Computed values

Crystal	Space group	Functional	Remark	Calculated band gap [eV]	experiment
hexagonal Al3ReTm2	P6_3/mmc, #194	r2SCAN meta-GGA	4f levels left out	0.00	-
orthorhombic AsCdP	I2_12_12_1, #24	HSE06 hybrid DFT	-	1.17	-
CdSb2	I4122	HSE06 hybrid DFT	-	0.41	-
trigonal O6PbSb2	P-31m, #162	DD-r²SCANH with spin-orbit coupling	-	4.15	optical gap = 3.54 eV (taking the edge as indirect, at an unstated temperature, by diffuse reflectance, on a powder)
triclinic O11Sn4W	P-1, #2	r2SCAN meta-GGA	-	2.58	-
triclinic Be2(BO3)(OH)·H2O	P1, #1	HSE06 with spin-orbit coupling	-	7.48	-
Mg2SnO4	Cmmm	HSE06 hybrid DFT	-	4.78	-
rhombohedral BaF6Sn	R-3, #148	HSE06 hybrid DFT	-	7.85	-
orthorhombic O27Pt8Y8	Pmm2, #25	DD-r²SCANH with spin-orbit coupling	-	1.16	-
LiNb13O33	C2/m	TASK	-	2.70	-
orthorhombic PoRuSe	Pca2_1, #29	HSE06 hybrid DFT	-	0.67	-
Cd2AuInTe4	Pmn21	HSE06 hybrid DFT	-	0.82	-
Ba4Pb4Ti3Nb4O24	Cm	HSE06 hybrid DFT	-	3.74	-
monoclinic FeO6V2	C2/c, #15	r²SCAN+U	-	1.04	-
tetragonal BeHg4Se5	I-4, #82	HSE06 hybrid DFT	-	0.61	-
rhombohedral BaCo3Sb4Ti2V	R3m, #160	HSE06 hybrid DFT	-	0.00	-
monoclinic GaO2Tl	C2, #5	DD-RSH-CAM with spin-orbit coupling	-	3.35	-
hexagonal Hg3Se7Zn4	P6_3, #173	r2SCAN meta-GGA	-	0.68	-
orthorhombic AlSbTe	Pnma, #62	HSE06 hybrid DFT	-	1.51	-
rock-salt LaP	-	HSE06 hybrid DFT	-	0.15	-
trigonal ordered Cs0.25Rb0.75IrTaO6	P312, #149	HSE06 hybrid DFT	-	1.97	-
monoclinic O7Sn2Ta2	P2_1, #4	HSE06 hybrid DFT	-	2.81	-
rhombohedral ordered Hg0.5Zn0.5S	R3m, #160	HSE06 hybrid DFT	-	1.39	-
benitoite-type BaO9Si4	-	HSE06 hybrid DFT	-	6.19	-